Computed values

Q: What does N12 give for the (11-20) surface of TaNbC2 (R3m) (7.7 Å film)?
A: The calculated bandgap is 0.00 eV.

Task: estimate the r²SCAN result for Al$_{2}$Zn$_{2}$Pd$_{3}$ (#166).
Answer: calculated bandgap 0.00 eV

Q: What does HSE12+SOC give for a thin (010)-oriented layer of AlGa$_{2}$Mg$_{3}$ (thickness ≈ 7 Å, indexed as {001} in the underlying tetragonal cell)?
A: The calculated bandgap is 0.00 eV.

Task: estimate the optB88-vdW result for NiPdLaGe$_{2}$ (#129).
Answer: calculated bandgap 0.00 eV

Q: What does GGA-PBEsol give for the (100) surface of BiSb$_{3}$Te$_{6}$ (#44) (6.5 Å thick layer)?
A: The calculated bandgap is 0.00 eV.
Experimentally, bulk BiSb3Te6 (alloy, R-3m) has a band gap of 0.17 eV (FTIR absorption edge).

Q: What does HSEsol give for the (100) surface of GaPdRuHf (#119) (4.2 Å thick layer)?
A: The calculated bandgap is 0.00 eV.

Task: estimate the HSE result for the (010) surface of TeSe (#19) (9.9 Å thick layer).
Answer: calculated bandgap 0.00 eV
Experiment gives bulk Se0.5Te0.5 (alloy, P3121) an optical gap of 0.75 eV (approximate, nominal composition, optical absorption).

Q: What does GGA-PBEsol give for the (010) surface of IrYGe (#62) (8.5 Å thick layer)?
A: The calculated bandgap is 0.00 eV.

Task: estimate the r²SCAN result for Cu$_{2}$RhTi (#139).
Answer: calculated bandgap 0.00 eV

Q: What does rVV10 give for a sheet of Nb2Se3 (P3m1) (3 layers)?
A: The calculated bandgap is 0.00 eV.
When bulk Nb2Se3 (P21/m) is measured, the band gap is 0 eV (a metal, no gap).

Q: What does GGA-PBEsol give for AgBO$_{2}$ (#15)?
A: The calculated bandgap is 1.73 eV.

Task: estimate the HSEsol result for the (110) surface of ZnCoIr$_{2}$ (#99) (5.7 Å thick layer).
Answer: calculated bandgap 0.00 eV

Q: What does MS-PBEl give for a 2D sheet of ZrNa$_{2}$Cl$_{6}$ (#148) (1 monolayer)?
A: The calculated bandgap is 4.29 eV.

Q: What does HISS give for NaBC (#194)?
A: The calculated bandgap is 2.09 eV.

Q: What does r2SCAN50 give for K2Pb2Ge2O7 (P-3)?
A: The calculated bandgap is 6.67 eV.

Q: What does r²SCAN give for a thin (110)-oriented layer of Pb$_{3}$S$_{2}$I$_{2}$ (about 12 Å thick, orientation given in the ordered crystal's axes, with germanium in place of the outermost lead)?
A: The calculated bandgap is 2.05 eV.

Q: What does HSEsol give for the (001) surface of AuPd$_{3}$Cr (#15) (9.0 Å thick layer) (remark: not the ground state)?
A: The calculated bandgap is 0.00 eV.

Q: What does r2SCAN+D3(BJ)+SOC give for the (110) surface of SrCaAuAl (Amm2) (7.8 Å film)?
A: The calculated bandgap is 0.00 eV.

Task: estimate the HSE result for a (101)-oriented surface of SrRbCl2Br (P4/mbm, No. 127) (7.0 Å slab) (remark: doubtful: the cells may differ in a second way, such as a distortion that only some of them made, so their differences needn't come from the stated change).
Answer: calculated bandgap 5.41 eV

Q: What does r²SCAN give for BiTl$_{5}$Se$_{4}$ (#12)?
A: The calculated bandgap is 0.45 eV.

Q: What does PBE0-1/3 give for LaY$_{6}$SbO$_{12}$ (#148)?
A: The calculated bandgap is 4.71 eV.

Q: What does HSE give for Hg$_{3}$Cd$_{3}$Mg$_{4}$S$_{2}$Se$_{8}$ (#6)?
A: The calculated bandgap is 1.38 eV.

Task: estimate the HSEsol result for the (10$\bar{1}$0) surface of FeV$_{3}$Hf$_{2}$ (#194) (13.3 Å thick layer).
Answer: calculated bandgap 0.00 eV

Task: estimate the HSE result for cubic ZrBaO$_{3}$.
Answer: calculated bandgap 4.73 eV
As measured, ZrBaO3 (Pm-3m) has a band gap of 5.0 eV (perovskite, powder, optical spectroscopy).